First-principles data

With r²SCAN+rVV10, we obtain for magnesium manganese selenide (Mg$_{3}$MnSe$_{4}$) (P$\bar{4}$3m) a modulus of elasticity in shear of 16 GPa and a Young's modulus of 44 GPa.

Calculations on CaZr$_{2}$Ir$_{2}$ intermetallic (I4/mmm) with r2SCAN meta-GGA yield a ΔE$_{f}$ of -0.61 eV per atom.

With HSE06 hybrid DFT, we obtain for magnesium cadmium sulfide (Mg$_{5}$CdS$_{6}$) (C2/m) a computed electronic band gap of 3.06 eV.

With r2SCAN meta-GGA, we obtain for titanium antimonide (Ti$_{3}$Sb) (I4/mcm) a modulus of elasticity in shear of 61 GPa and a Young's modulus of 154 GPa.

Calculations on the delafossite AlAuO$_{2}$ (01$\bar{1}$2) surface (R$\bar{3}$m) with r2SCAN meta-GGA yield a surface energy σ of 1.01 J m⁻².

Calculations on the (102) surface of W2BeB (Amm2) with r2SCAN meta-GGA yield a surface energy σ of 3.54 J m⁻².

Calculations on calcium manganese iron oxide (Ca$_{4}$MnFe$_{3}$O$_{10}$) (P2$_{1}$/c) with r²SCAN+U yield a computed electronic band gap of 1.36 eV.

Calculations on zirconium vanadium fluoride (ZrVF$_{6}$) (Fm$\bar{3}$m) with r2SCAN meta-GGA yield an average volume per atom of 16.9 Å^3/atom. In the lab, it shows a volume of 16.74 Å³/atom (diffraction).

With r2SCAN meta-GGA, we obtain for SrGa2Sb2 (P2/m) a total magnetic moment per atom of 0.00 μ_B/atom.

Calculations on orthorhombic lead antimonate (Ima2) with r²SCANh yield a ΔE$_{f}$ of -1.49 eV per atom.

Calculations on the (100) surface of Ni2GeO4 (Fd-3m) with r²SCAN+U+rVV10 yield an ionization energy of 6.97 eV.

With r²SCAN+U, we obtain for MgMnF6 (R-3) (remark: the magnetic order is undecided) a total magnetic moment per atom of 0.38 μ_B/atom.

Calculations on a (021) slab of Sc$_{2}$Pt$_{4}$Al$_{3}$ intermetallic (Cmce) with r2SCAN meta-GGA yield a surface energy σ of 1.59 J m⁻².

Calculations on MgZrF$_{6}$ (magnesium hexafluorozirconate) (P312) with r2SCAN meta-GGA yield an average volume per atom of 16.2 Å^3/atom.

Calculations on ZrTiZn$_{2}$ intermetallic (Fm$\bar{3}$m) with r2SCAN meta-GGA yield a bulk modulus of 112 GPa.

Calculations on Al$_{3}$AgAs$_{2}$Se$_{2}$ (P$\bar{4}$m2) with a thermal average over PBEsol's bands (fitted to HSE06's) yield an electron conductivity effective mass (HSE06) of 0.179 m_0.

With r2SCAN meta-GGA, we obtain for YbF2 (Fm-3m) a computed electronic band gap of 0.00 eV.

With r2SCAN meta-GGA, we obtain for hafnium mercury nitride (Hf$_{2}$HgN) (P6$_{3}$/mmc) an intrinsic resistivity at 300 K of 19.5 μΩ-cm.

Calculations on strontium aluminum phosphide (Sr$_{3}$Al$_{2}$P$_{4}$) (C2/c) with r²SCAN+rVV10 yield a modulus of elasticity in shear of 34 GPa and a Young's modulus of 86 GPa.

Calculations on zirconium tungsten oxide (ZrWO$_{4}$) (P$\bar{1}$) (spin polarisation off) with r²SCAN+U yield an average volume per atom of 11.7 Å^3/atom.

With r2SCAN meta-GGA, we obtain for CsCl-type ruthenium aluminide a transport spin polarization (negative if minority spins dominate) of 0.00 %, a ħω_p (minimum over directions) of 8.03 eV, a max. eigenvalue of the ω$_{p}$ tensor of 8.03 eV, a ρλ product of 5.6 10⁻¹⁶ Ω m², a ρλ along the best axis of 5.6 10⁻¹⁶ Ω m² and a ρ × λ (worst-case axis) of 5.6 10⁻¹⁶ Ω m².

Calculations on Dy2TeS2 (Immm) with HSE06 hybrid DFT yield a low-frequency dielectric constant of 13.3.

Calculations on monazite-type LaAsO4 (P21/c) with HSE06 hybrid DFT yield a computed E$_{g}$ (direct) of 6.51 eV, a bandgap calculated with spin–orbit coupling (SOC) of 6.41 eV, a mass per unit volume of 5.53 g/cm3 and a ΔE vs. competing phases of -168 meV atom⁻¹.

With r²SCAN+rVV10, we obtain for Ga4SnSb2Te (I-4) (temperature: 300) a largest eigenvalue of κ$_{lat}$ (r2SCAN, phonon BTE, T = 300 K) of 13.33 W m-1 K-1, a r2SCAN-BTE orientationally averaged lattice thermal conductivity at 300 K in the isotopically pure limit of 13.22 W m-1 K-1, a 4ph scattering rate Γ$_{4ph}$ normalised by the total rate for heat-carrying modes at 300 K (BTE with r2SCAN force constants) of 11.7 %, a κ-weighted median phonon MFP (r2SCAN, BTE, 300 K) of 158.8 nm, a κ$_{lat}$ along the a axis at 300 K from the phonon Boltzmann equation in r2SCAN of 13.33 W m-1 K-1 and a r2SCAN lattice thermal conductivity κ$_{L}$ in the b direction at 300 K from the phonon Boltzmann equation of 13.33 W m-1 K-1.

Calculations on Ti$_{4}$BN$_{2}$ (Cmcm) with r2SCAN meta-GGA yield a phonon-limited resistivity at 300 K along the most conductive direction (r2SCAN) of 29.02 μΩ-cm.

Calculations on Cu2MgSiSe2S2 (C2) with derived from AMSET without the carriers' screening of phonons (r²SCAN's bands fitted to HSE06's, with spin-orbit coupling), and from the phonons' Boltzmann equation (r²SCAN) yield a p-type zT_max at 600 K with κ$_{lat}$ extrapolated from 300 K of 0.386.

Calculations on Ni7Be (Fm-3m) with r2SCAN meta-GGA yield an average volume per atom of 10.2 Å^3/atom.

With r2SCAN meta-GGA, we obtain for lanthanum platinum telluride (La$_{4}$PtTe$_{3}$) (Cmmm) a ΔE$_{f}$ of -1.68 eV per atom.

Calculations on As$_{2}$Te$_{2}$Se (R$\bar{3}$m) with r²SCAN+D4 yield an average volume per atom of 26.8 Å^3/atom.

Calculations on the CdMg$_{2}$SeS$_{2}$ (310) surface (Cmc2$_{1}$) with r2SCAN meta-GGA yield a surface energy σ of 0.51 J m⁻².

With r²SCAN, from the optical spectrum, we obtain for L21 PbMnRh$_{2}$ a plasma frequency of the Drude term of 4.68 eV.

Calculations on the (211) surface of CdIn2GeAs4 (I-42m) with r²SCAN+rVV10 yield a surface energy σ of 0.77 J m⁻².